First-principles data

Task: estimate the PBEsol result for Mg1 O6 V2(110) [C2/m] (13.0 Å film).
Answer: mean nearest-neighbour (NN) spacing 1.724 Å, film thickness measured between the outermost atomic centers 12.26 Å and separation of the closest pair of atoms 1.627 Å

Task: estimate the PBE result for the (100) surface of LaCoSi [P4/nmm] (6.1 Å film).
Answer: magnetic moment per atom 0.00 μ_B/atom

Q: What does PBEsol give for Ca1 Mg1 Si1 [Pnma]?
A: The unit-cell parameter a is 7.391 Å, the lattice constant b is 4.406 Å and the c is 8.226 Å.
In the lab, it shows a = 7.476, b = 4.426, c = 8.301 Å (powder XRD, on the paper's own axes).

Task: estimate the r2SCAN result for a neutral vacancy on the O sublattice (site 7 of 8) in ordered Mg₀.₃₇₅Zn₀.₆₂₅O [P3m1] (48-atom cell, from the pure elements) (remark: doubtful: it includes the strain energy of another functional's geometry).
Answer: formation enthalpy 4.15 eV

Q: What does LDA give for Co1 Ni1 [R3̄m]?
A: The N(E) within ~0.2 eV of E_F is 1.104 states/eV per atom, the mean carrier speed at the Fermi energy is 3.370 10⁵ m/s, the electron spin polarization in an energy window around E_F is -69.94 % and the largest local spin magnetic moment μ_spin is 1.542 Bohr magnetons.
As measured, Co1 Ni1 (alloy, Fm-3m) has an ordered moment of 1.8 μB (for Co, neutron diffuse scattering).

Q: What does rVV10 give for graphite (C) [P63/mmc] (under +3% of biaxial strain in the (0001) plane)?
A: The theoretical gap between the highest occupied and lowest unoccupied levels is 0.000 eV.

Q: What does PBE give for Ag2 Cu1 Sn1(100) [Pmn2₁] (4.6 Å film)?
A: The N(E) within ~0.2 eV of E_F is 0.498 states/eV per atom.

Q: What does HSE06 give for the (001) surface of CsGaS2-mC16 [C2/c] (8.3 Å film)?
A: The theoretical band gap is 3.61 eV.

Q: What does r2SCAN give for a neutral vacancy on the O sublattice in a sheet of O1 Pb1 (36-atom cell)?
A: The CBM depth below vacuum is 1.85 eV.

Q: What does r2SCAN give for a Si atom occupying a N lattice site (next to 2 In, 3 Sc and 1 Y) in In1 N4 Sc2 Y1 [I4̄m2] (1 in 16) (remark: doubtful)?
A: The net spin magnetisation per cell is 0.333 Bohr magnetons and the largest local spin magnetic moment μ_spin is 0.064 Bohr magnetons.

Q: What does PET-OMat-S (machine-learned potential) give for a neutral In-on-Cu antisite in delafossite CuInO₂ [R3̄m] (under -2% of biaxial strain in the (0001) plane, 28-atom cell, from the pure elements)?
A: The formation enthalpy is 0.28 eV.

Q: What does MEAM (force field) give for Cu5 Pt1(010) [Cmmm] (5.4 Å film)?
A: The E_surf is 1.28 J/m2.